First-principles data

| crystal | space group | system | lab value | theory | remark | result |
|---|---|---|---|---|---|---|
| TeSe | P3₂21 | ε_biax = -1.6% in the (0001) plane | - | PET-OMat-S+D3(BJ) (machine-learned potential) | without LO-TO splitting | maximum zone-center phonon frequency (no LO-TO splitting) 181 cm^-1 |
| H₂MnO₂ | - | nanosheet, under an in-plane biaxial strain of +1% | - | r2SCAN | - | ionisation energy 2.2 eV |
| Co₃PtNi₃ | R3m | +2% [0001] uniaxial strain | - | PBEsol | - | length of lattice vector a 2.531 angstrom; cell parameter along the c axis 43.30 angstrom; crystallographic density Dx 11.37 g/cm3; avg. NN distance rNN 2.475 angstrom; minimum first-shell distance around Ni 2.457 angstrom; maximum distance from Ni to its first-shell neighbors 2.680 angstrom |
| CoPd | Imma | - | Co0.5Pd0.5 (alloy, Fm-3m): ordered moment 1.97 μB (for Co, magnetic diffuse neutron scattering) | PBE | - | DOS within ~0.4 eV of EF 1.232 states/eV per atom; spin polarisation in the vicinity of the Fermi level -74.02 %; largest local spin magnetic moment μ_spin 1.912 μB; energy relative to the ordered R3̄m structure -10.73 meV atom⁻¹ |
| Zr₃CN | R3c | ε_biax = +3.6% in the (0001) plane | - | PBEsol | - | DOS within ~0.2 eV of EF 0.815 states/eV per atom |
| MnPdAsCl | P3m1 | 4 GPa | - | PBEsol | doubtful | DOS within ~0.2 eV of EF 0.306 states/eV per atom; spin polarisation in the vicinity of the Fermi level -20.92 % |
| PbLa2ZrO6 | I-42m | - | - | SevenNet-l3i5 (machine-learned potential) | without LO-TO splitting | maximum zone-center phonon frequency (no LO-TO splitting) 637 cm^-1 |
| Ca₄PtO₆ | R3̄c | using the Sr₄PtO₆ cell parameters | - | PBEsol | - | computed minimum direct band gap 2.177 eV |